Computed values

r²SCAN predicts that Sr2SiO4 (P21/m) has an average Bader volume per Sr atom of 16.9 Å^3, an average Bader volume per Si atom of 2.8 Å^3 and an average Bader volume per O atom of 16.8 Å^3.
r²SCAN predicts that Sc6VTe2 (P-62m) has a size of the spin moment per vanadium atom with spin-orbit interaction included of 1.85 Bohr magnetons.
r²SCAN predicts that intermetallic SrCd2Ga2 (I4/mmm) has a C11 of 103 GPa, a C12 of 13.6 GPa, a C13 of 36.3 GPa, a C33 of 96.6 GPa, a C44 of 36.1 GPa and a C66 of 25.0 GPa.
r2SCAN+rVV10 gives La4AuBr5 (lanthanum gold bromide) (C2/m) a worst-axis resistivity scaling figure of merit ρ_0 × λ of 229 ×10⁻¹⁶ Ω m².
r²SCAN predicts that intermetallic BaIr2Al5 (Immm) has an absorption cross section per particle volume (C_abs/V) for a small sphere immersed in water, 400 to 700 nm of 25 μm²/μm³ and an absorption cross section per particle volume (C_abs/V) for a small sphere immersed in water, 700 to 1350 nm of 6.8 μm²/μm³.
r²SCAN predicts that Zr4CuGe (zirconium copper germanide) (P4/mcc) has a Zr 4d projected DOS at the Fermi level (states/eV per Zr atom) of 1.32, a Cu 3d projected DOS at the Fermi level (states/eV per Cu atom) of 0.16, a Ge 4s projected DOS at the Fermi level (states/eV per Ge atom) of 0.040 and a Ge 4p projected DOS at the Fermi level (states/eV per Ge atom) of 0.19.
HSE gives amarantite (Fe2O(SO4)2·7H2O) a theoretical direct gap E_g^dir of 3.92 eV.
r²SCAN gives intermetallic V5MnRu2 (I4/mmm) a ħω_p of 4.27 eV, a root-mean-square Fermi velocity of 3.93 ×10⁵ m/s, a ρλ of 12.1 ×10⁻¹⁶ Ω m², a lowest free-carrier plasma energy of 3.93 eV, a maximum plasma frequency of 4.43 eV and a resistivity–mean free path product along the best axis of 11.5 ×10⁻¹⁶ Ω m².
r²SCAN predicts that Eu(TeO3)Br (Pnma) has a formation energy per atom of -1.94 eV atom⁻¹.
r²SCAN predicts that intermetallic TiPdZn (P4/nmm) has a Pd quadrupolar coupling magnitude of 118 MHz, a highest ν_NQR(Pd) of 35.4 MHz, an EFG V_zz (Zn) of -1.84 ×10²¹ V/m², a η of the EFG at Zn of 0.00, a Zn quadrupolar coupling magnitude of 5.42 MHz and a highest ν_NQR(Zn) of 1.62 MHz.
r2SCAN+rVV10 gives U2ZrSe6 (uranium zirconium selenide) (C2/m) a magnetic polarization J of 0.18 T.
r²SCAN gives BiCuW2O8 (P-1) a volume of 13.3 A^3/atom. Experiment gives BiCuW2O8 (P1) a volume of 13.12 Å³/atom (diffraction).
r2SCAN+U gives Sr4Mn2O7 (P21/c) a maximum integrated spin magnetization within an atomic sphere of 3.16 Bohr magnetons and an energy difference E_non-AM − E_AM between the most stable non-altermagnetic and altermagnetic orders of -97 meV per magnetic atom.
r2SCAN with spin–orbit coupling gives Rb2SrCdP2 (rubidium strontium cadmium phosphide) (Pmc21) a valence-band spin-splitting energy of 21 meV, a valence-band spin-splitting coefficient α of 0.50 eV Å and a spin-splitting energy ΔE (CB) of 0.00 meV.
r²SCAN gives intermetallic Y5Zn2Sn (I4/mcm) a volume of 26.4 A^3/atom.
r2SCAN+rVV10 gives Rb2Nb2P2S11 (P21/m) a B/G ratio of 2.72, a longitudinal speed of sound of 3.10 km s⁻¹, a transverse speed of sound of 1.54 km s⁻¹, an average acoustic velocity of 1.73 km s⁻¹, a Debye temperature T_D of 175 K and an amorphous limit of the lattice thermal conductivity of 0.40 W m-1 K-1.